At the OFR2 level, L10 iron platinum shows a volume per atom of 14 Å³ per atom. Measurements on it find a volume of 13.70 Å³/atom (diffraction).
According to r2SCANh, europium manganite in Pnma has a volume per atom of 11 Å³ per atom. In the lab, it shows a volume of 11.67 Å³/atom (diffraction).
According to DFT (PBE), antiferroelectric orthorhombic lead hafnate has a volume per atom of 14 Å³ per atom. In experiments on PbHfO3 (Pbam), the volume is 14.10 Å³/atom (100 K, diffraction).
According to rev-vdW-DF2, zircon-type ytterbium orthophosphate has a volume per atom of 12 Å³ per atom. Measurements on YbPO4 (I41/amd) find a volume of 11.52 Å³/atom (diffraction).
At the BEEF-vdW level, C15 HoRh<sub>2</sub> shows a volume per atom of 18 Å³ per atom. In experiments on it, the volume is 17.06 Å³/atom (diffraction).
At the DFT (r2SCAN) level, Cs<sub>2</sub>PdSe<sub>8</sub> in I4<sub>1</sub>/acd shows a volume per atom of 35 Å³ per atom.
According to r2SCAN-L, gold trichloride in P2<sub>1</sub>/c has a volume per atom of 28 Å³ per atom. In experiments on AuCl3 (P21/c), the volume is 26.81 Å³/atom (diffraction).
According to DFT (PBE), chalcocyanite (copper(II) sulfate) has a volume per atom of 12 Å³ per atom. When it is measured, the volume is 11.36 Å³/atom (diffraction).
At the BLYP level, rutile NiF2 in P42/mnm shows a volume per atom of 12 Å³ per atom. In experiments on it, the volume is 11.12 Å³/atom (diffraction).
According to DFT (r2SCAN), α-phosphorus sesquisulfide has a volume per atom of 27 Å³ per atom. As measured, P4S3 (Pnma) has a volume of 24.29 Å³/atom (diffraction).
At the DFT (r2SCAN) level, NaBaP3O9 in P212121 shows a volume per atom of 14 Å³ per atom. In the lab, it shows a volume of 14.02 Å³/atom (diffraction).
At the AM05 level, Heusler Co2MnSi in Fm-3m shows a volume per atom of 11 Å³ per atom. In experiments on it, the volume is 11.09 Å³/atom (diffraction).
At the BLYP level, pretulite (scandium orthophosphate) shows a volume per atom of 11 Å³ per atom. In experiments on it, the volume is 10.43 Å³/atom (diffraction).
At the rVV10 level, LiNbO3-type lithium tantalate shows a volume per atom of 11 Å³ per atom. Measurements on it find a volume of 10.57 Å³/atom (293 K, diffraction).
At the r2SCAN+rVV10 level, vanadyl molybdate in P4/n shows a volume per atom of 13 Å³ per atom. In experiments on it, the volume is 13.30 Å³/atom (diffraction).
According to r2SCAN+D3, Gd<sub>4</sub>GaSbS<sub>9</sub> in Aea2 has a volume per atom of 22 Å³ per atom. Measurements on it find a volume of 22.16 Å³/atom (293 K, diffraction).